Computed values

DFT (LDA) run on platinum ditelluride in No. 164, I(Te) defect, site fraction 1/18 (remark: doubtful: it includes the strain energy of another functional's geometry) finished: substitution energy E_sub = 0.0 eV
SevenNet-0 (machine-learned potential) run on theta-aluminum(III) oxide in No. 12 finished: volume per atom = 10 Å^3/atom; vs lab value: volume 9.37 Å³/atom (diffraction)
DFT-PBEsol run on cadmium(II) selenide (001) surface in No. 225, t_film = 8.6 Å finished: workfunction = 5.1 eV
DFT-PBEsol run on Cs2PbSnBr5Cl in Amm2 finished: calculated density = 4.417 g/cc, average distance from each atom to its closest neighbor = 3.068 Å, lattice parameter along the a axis = 5.839 Å, unit-cell edge length b = 11.64 Å, unit-cell edge length c = 11.36 Å, mean separation ⟨d⟩ between bromine and its 2 closest neighbors = 2.916 Å
DFT (LDA) run on 4H-stannic sulfide, 2D sheet, 4L (remark: doubtful) finished: valence band maximum below the vacuum level = 6.8 eV; vs lab value: SnS2 (P-3m1): ionisation energy 6.44 eV (single crystal, 300 K, slight surface contamination, possible band bending, XPS)
HSE06@PBE run on GeSi3 in R3m, (11-20) surface, 11.6 Å film, hydrogen-capped finished: calculated band-gap energy = 1.5 eV
DFT-PBE run on lithium chromite in No. 12, neutral V(Li) defect, simulation box of 32 atoms finished: mean outward displacement of first-shell atoms from the defect site = 0.066 Å, largest displacement magnitude among host-lattice atoms = 0.122 Å
HSEsol run on Li3NbS4 in No. 215, As(S) defect, 25% As substitution finished: calculated widest DOS gap near the Fermi level E_F = 2.243 eV, calculated energy of the lowest unoccupied state relative to the highest occupied state = 0.000 eV, net μ_spin per cell = 1 μ_B, highest spin moment of any atom = 0.333 μ_B
DFT-PBE run on rutile zinc(II) fluoride (110) surface, t_film = 6.7 Å (remark: doubtful: it includes the strain energy of another functional's geometry) finished: E_surf = 0.3 J m-2
DFT-PBEsol run on Si9C in No. 160, neutral V(Si) defect (site 8 of 9), simulation box of 40 atoms finished: electronic density of states near the Fermi level (within about 0.4 eV) = 0.167 states/eV per atom
PW91 run on CoSi2, (111) film, about 12 Å thick, with Cu for the outermost Si finished: workfunction = 4.1 eV
DFT-PBEsol run on LiAlNi4Se8 in No. 119 finished: electronic density of states near the Fermi level (within about 0.4 eV) = 0.609 states/eV per atom
DFT-HSE06 run on nickel(II) aluminate spinel, Sb(Ni) defect, site fraction 1/4 finished: net μ_spin per cell = 5 μ_B, highest spin moment of any atom = 1.611 μ_B
PBE+D3(BJ) run on ordered WS1.5Se0.5 in No. 31, 2D sheet, 2L finished: calculated minimum direct band gap = 1.398 eV
DFT-PBE run on ordered AuAl1.25Ga0.75 in No. 215, neutral Ga(Au) defect, simulation box of 24 atoms finished: mean outward displacement of first-shell atoms from the defect site = 0.034 Å, largest displacement magnitude among host-lattice atoms = 0.088 Å
DFT-r2SCAN run on TaWSSe3 in No. 156, neutral S(i) defect, pure-element reservoirs, 24-atom supercell (remark: doubtful: it includes the strain energy of another functional's geometry) finished: E_f = 1.9 eV
DFT-PBE run on Sr3CrN3 in P63/m, (0001) surface, 5.2 Å film (remark: doubtful) finished: E_surf = 0.6 J m-2
PBE+D3(BJ) run on MoSeTe in No. 187, neutral Te(i) defect, simulation box of 24 atoms finished: largest displacement magnitude among host-lattice atoms = 2.899 Å
WC run on Sn2Sb2Se5 (010) surface in No. 8, t_film = 11.8 Å finished: EA = 4.0 eV
DFT-PBEsol run on InPbTe2, film with its surfaces parallel to the (110) planes, around 13 Å thick, {100} surface in the parent cubic setting, substitutional Sn on the outermost Pb sites finished: workfunction = 4.5 eV
r2SCAN+D3(BJ) run on W3MoS6Te2 in Pm finished: volume per atom = 20 Å^3/atom
PBE+D3(BJ)+SOC run on zincblende magnesium selenide (110) surface, t_film = 8.4 Å finished: EA = 3.4 eV
DFT-r2SCAN run on GeSiCSn in No. 160, Bi(Sn) defect, site fraction 1/7 (remark: doubtful: it includes the strain energy of another functional's geometry) finished: substitution energy E_sub = 1.6 eV
DFT-PBEsol run on RuPdGeSi (100) surface in No. 4, t_film = 14.4 Å finished: workfunction = 4.4 eV